Crystal & Space group & Case & Functional & Average volume per atom [A^3/atom] & observed \\
\hline
Cs2HgO2 & I4/mmm & -2% biaxial strain in the (001) plane & PBEsol & 28 & unstrained Cs2HgO2 (I4/mmm): volume 27.46 Å³/atom (diffraction) \\
indium oxyfluoride & Fddd & biaxially strained by -0.75% in the (010) plane & PET-OMat-S (machine-learned potential) & 13 & unstrained InOF (Fddd): volume 12.48 Å³/atom (diffraction) \\